First-principles data

formula	space group	system	theory	remark	calculated E_gap [eV]	expt.
MgSbSe2I	C2/m	-	r2SCAN	-	1.6	-
ScCo2TaO6	R3, #146	-	r2SCAN	doubtful: the gap is so narrow that the bands may be crossed or inverted	0.1	-
Ni3Sn4	C2/m, #12	-2.4% uniaxial deformation along [100]	HSE06	-	0.0	unstrained Ni3Sn4 (C2/m): band gap 0 eV (metallic, no gap)
AgNCO	Cmcm	at 8 GPa	LDA	-	1.5	-
UAu2	P6/mmm, #191	-	HSE06	not the ground state; doubtful: it relaxed to a cell whose proportions differ from the given one's by over 8%	0.0	-
Cd2Hg3S2Te3	Imm2, #44	under 6 GPa	GAM	-	0.0	-
In3Ga2AsSb4	Imm2, #44	-	rev-vdW-DF2	-	0.0	-
hexagonal GaTe	-	under 4 GPa	HSE06+D3(BJ)	-	0.4	GaTe (P63/mmc): smallest direct gap 1.45 eV (film, optical transmission)
KAlSe2O8	P-3m1	at 8 GPa	HSE06	-	5.4	-
Be8HfTa3	Fmmm, #69	-	r2SCAN	-	0.0	-
SnTe	Pnma, #62	+2.4% biaxial strain parallel to (100), zero out-of-plane strain	r2SCAN-L	-	0.8	unstrained SnTe (NaCl type, Fm-3m): band gap 0.18 eV (at L)
LiHg2GaSe4	I-4	-	HSE06	-	1.5	-
Ir2Sn	Pnma	-	WC	-	0.0	-
Nb3Mo3PbGe	R3, #146	+2% uniaxial deformation along [0001]	HSEsol+SOC	-	0.0	-
MnPd2Li	Fm-3m	-	WC	-	0.0	-
ordered chalcopyrite ZnSnP2	-	(001) biaxial strain, ε = +2%	HSE06	-	1.5	unstrained ZnSnP2 (I-42d): band gap 1.45 eV (298 K)
Sn3Ge2Pb7	P3m1, #156	-	r2SCAN	-	0.0	-
Ca2Pb4Se3S3	P2/m, #10	-	HSE06	-	1.5	-
SrLa2SnO6	R3	R3 order with 71% unlike pairs	HSE06	doubtful: a label or description may not fit the structure that was computed	5.1	-
TlNiAlF6	P312	+2.4% biaxial strain in the (0001) plane	GW (G₀W₀@r2SCAN)	doubtful: the step to a band edge, which was taken from another method's bands, may not hold here	7.8	-
gamma-TiAl	-	+1.5% uniaxial deformation along [110]	LDA	-	0.0	unstrained TiAl (phase not stated): band gap 0 eV (metallic, no gap)
Fe3PdNi12	P4/mmm, #123	-	HSE06	-	0.0	-
Ba4Li8SnBiAs6	I-42m, #121	-	r2SCAN	-	0.0	-
NiNb2O6	P42/mnm, #136	-	PBEsol	-	0.6	NiNb2O6 (columbite-type orthorhombic, Pbcn): band gap 2.2 eV
MgTa2S4	Imm2, #44	-	v2-sregTM	-	0.2	-
NiGe2	C2/m, #12	-	HSEsol	-	0.0	-
Pb2LiCuS2F2	P-4m2	-3.6% biaxial strain in the (001) plane, other dimensions held	PBE0-1/3	-	3.4	-
MgCd2Zn3Te6	Cm, #8	(010) biaxial strain, ε = -2.25%	r2SCANh	-	1.9	-
La2InO2	I4/mmm, #139	(001) biaxial strain, ε = +0.8%	HSE06	-	0.0	-
LuNi5	P6/mmm, #191	+1% uniaxial deformation along [0001]	PBEsol+DMFT	-	0.0	-
Ru2GeSi	P21	-	LDA	doubtful: the gap is so narrow that the bands may be crossed or inverted	0.1	RuSi0.5Ge0.5 (alloy, P213): band gap 0.2 eV (electrical transport)
Mg2La3Sn	Cmmm, #65	-	M06-SX	-	0.0	-